Calculated properties

compound & space group & case & functional & remark & result & experiment \\
\hline
beta-GaS & #194 & +1.5% (0001) biaxial strain & r2SCAN+D3(BJ) & - & volume per atom 22.0 Å³/atom & unstrained GaS (P63/mmc): volume = 21.57 Å³/atom (diffraction) \\
Fe3Ga3N4Cl4 & #44 & +2.4% (001) biaxial strain & GGA-PBE & - & net magnetization 0.84 μB/atom & - \\
CdMg3O4 & Cm & - & GGA-PBE & - & volume per atom 13.3 Å³/atom & - \\
AlCu & #221 & - & LAK & - & volume per atom 13.3 Å³/atom & AlCu (C2/m): volume = 14.03 Å³/atom (diffraction) \\
delafossite CuRhO2 & #166 & [0001], [1-100] shear strain component = +0.75% & GGA-PBEsol & - & lowest Γ-point phonon frequency excluding acoustic modes (imaginary reported as negative) 135.6 cm^-1 & - \\
AuGaSe2 & #156 & - & SevenNet-l3i5 (machine-learned potential) & without LO-TO splitting & top zone-centre optical mode 215 cm^-1 & - \\
GaSc2N3 & #156 & - & GGA-PBEsol & - & D_calc 4.484 g/cm^3; average nearest-neighbor distance ⟨dNN⟩ 2.079 angstrom; a-axis length 3.601 angstrom; unit-cell parameter c 13.30 angstrom; mean Sc-site bond distance (CN = 4) 2.109 angstrom & - \\
K3TaNb2O9 & #8 & +2% biaxial strain in (100), no Poisson relaxation & GGA-PBEsol & - & average nearest-neighbor distance ⟨dNN⟩ 2.082 angstrom; shortest O–neighbor distance in the first coordination shell 1.896 angstrom; distance from oxygen to the furthest atom in its first coordination sphere 2.179 angstrom & - \\
GaAlSb2 & P3m1 & -3% biaxial strain in the (11-20) plane & GGA-PBE & - & E_strained − E_unstrained 17.61 meV atom⁻¹; average in-plane stress (σxx + σyy)/2 (tensile > 0) -3.109 GPa & - \\
RbLaF4 & #166 & - & PBE0@PBE & doubtful: the result may have an error that comes from the set-up or the analysis & calculated band-gap energy 11.56 eV & - \\
SrZn2Ge2 & I4/mmm & - & BLYP & - & calculated band-gap energy 0.00 eV & band gap = 0 eV (metallic, no gap) \\
SiO2 & P6422 & -0.8% biaxial strain in the (0001) plane & GGA-PBE & doubtful & reciprocal of the direction-averaged inverse hole effective mass 2.903 mₑ & - \\
2H-CuGaO2 & - & +1.5% (0001) biaxial strain & PET-MAD-S 1.6 (machine-learned potential) & - & volume per atom 11.2 Å³/atom & unstrained CuGaO2 (R-3m): volume = 11.32 Å³/atom (diffraction) \\
InGaPAs & R3m & +2.4% biaxial strain in the (0001) plane & MACE-MPA-0 (machine-learned potential) & - & volume per atom 26.1 Å³/atom & - \\
Cs3LuCl3Br3 & #160 & at a pressure of 1 GPa & GGA-PBEsol & - & volume per atom 38.5 Å³/atom & - \\
InAlPSb & #25 & +0.75% [100] uniaxial strain & GGA-PBEsol & - & a-axis length 4.237 angstrom; unit-cell edge length b 4.271 angstrom; unit-cell parameter c 5.984 angstrom; D_calc 4.517 g/cm^3; average nearest-neighbor distance ⟨dNN⟩ 2.526 angstrom; shortest Al–neighbor distance in the first coordination shell 2.444 angstrom & - \\